1. monoclinic V₂Zr₂S₇Se in Cm: r²SCAN magnetization M 0.2 Bohr magnetons per atom
2. PbLaFeSnO6 in Pc: vdW-DF-cx (remark: not the ground state) magnetization M 0.5 Bohr magnetons per atom
3. tetragonal Sn₃Np in P4/mmm, (100) in-plane biaxial strain of +1.5%, no out-of-plane cell relaxation: HSE06 magnetization M 0.0 Bohr magnetons per atom
4. monoclinic Co₇Na₄O₁₆ in P2₁: GGA-PBEsol (remark: doubtful: two programs disagree under PBEsol) magnetization M 0.4 Bohr magnetons per atom
5. antiperovskite Co₄N: SCAN magnetization M 1.3 Bohr magnetons per atom
6. MnNiSb2 in P-3m1: GGA-PBEsol (remark: not the ground state) magnetization M 0.7 Bohr magnetons per atom
7. orthorhombic Cu₂Ag₂EuNaGe₄ in C222: HSE06 magnetization M 0.7 Bohr magnetons per atom
8. tetragonal NiSr₂O₄ in I4/mmm, spin-polarized, FM: sX-LDA magnetization M 0.0 Bohr magnetons per atom
9. Ti2Rh2Co2ZnAl in P4mm: HSE03 magnetization M 0.1 Bohr magnetons per atom
10. cubic IrFe₄Ti in F-43m, uniaxial strain ∥ [001]: -2.4%: r²SCAN (remark: doubtful) magnetization M 1.7 Bohr magnetons per atom
11. rhombohedral FeBiO₃ in R3c: GAM (remark: not the ground state) magnetization M 1.0 Bohr magnetons per atom; vs expt.: FeBiO3 (perovskite): saturation moment per atom = 0.01 μB (in a saturating field, 5 K, weak ferromagnetism of canted antiferromagnet, epitaxial film, SQUID magnetometry)
12. tetragonal RuSrO₃ in I4/mcm, pressurized to 4.5 GPa: GGA-PBEsol magnetization M 0.3 Bohr magnetons per atom; vs expt.: RuSrO3 (orthorhombic perovskite, Pnma) at ambient pressure: saturation moment per atom = 0.32 μB (single crystal, magnetization)
13. orthorhombic Ni₂Co₃Mn₃ in Immm, +2% equibiaxial strain in (100): r²SCAN magnetization M 1.8 Bohr magnetons per atom
14. Sr2CrNbO6 in Fm-3m, spins alternating (111) planes: mTASK magnetization M 0.0 Bohr magnetons per atom
15. Mo3Fe2 in P4/mmm: r²SCAN magnetization M 0.9 Bohr magnetons per atom
16. cubic In₃U in Pm-3m: HSE06 (remark: not the ground state) magnetization M 0.7 Bohr magnetons per atom
17. monoclinic AlV₂O₆ in C2/m: GGA-PBEsol magnetization M 0.1 Bohr magnetons per atom
18. monoclinic Al₃Cu₆Eu₂Ba in C2/m, +2.4% equibiaxial strain in (010): HSE12s magnetization M 1.3 Bohr magnetons per atom
19. monoclinic ReSnS₄ in C2/m: optB86b-vdW magnetization M 0.2 Bohr magnetons per atom
20. cubic NiAgRb₂F₆ in Fm-3m: AM05 magnetization M 0.1 Bohr magnetons per atom
21. TaNi7 in Fm-3m, +1.5% uniaxial strain along [110]: r2SCAN-L (remark: doubtful) magnetization M 0.2 Bohr magnetons per atom
22. monoclinic CuP₂MoSe₆ in C2: r2SCAN+rVV10 magnetization M 0.3 Bohr magnetons per atom
23. Ce2O3 in P-3m1, -1.5% biaxial strain in the (11-20) plane: HSE06 magnetization M 0.4 Bohr magnetons per atom
24. tetragonal VLaSrO₄ in I4mm: GGA-PBEsol magnetization M 0.3 Bohr magnetons per atom
25. MnAgCu2 in R-3m, at 15 GPa: OFR2 magnetization M 0.0 Bohr magnetons per atom
26. La2MnZnAs2S2 in P-4m2: GGA-PBEsol magnetization M 0.0 Bohr magnetons per atom
27. tetragonal Sn₅AuCo₄ in P4/mmm, at the lattice parameters of Co₄AuGa₅: GGA-PBEsol magnetization M 0.0 Bohr magnetons per atom
28. trigonal ZrVCrN₃ in P3m1: PBEsol+SOC magnetization M 0.4 Bohr magnetons per atom
29. tetragonal FeMoSrP₂ in I-4m2, ferromagnetic alignment: LDA magnetization M 0.3 Bohr magnetons per atom
30. Sr3Ru2FeO9 in Cmcm: r²SCAN magnetization M 0.5 Bohr magnetons per atom
31. cubic Ag₃CrTe₄ in P-43m, at the lattice parameters of CrAg₃Se₄: r²SCAN magnetization M 0.2 Bohr magnetons per atom
32. rhombohedral Co₃FeY₂ in R-3m: MS2 magnetization M 0.8 Bohr magnetons per atom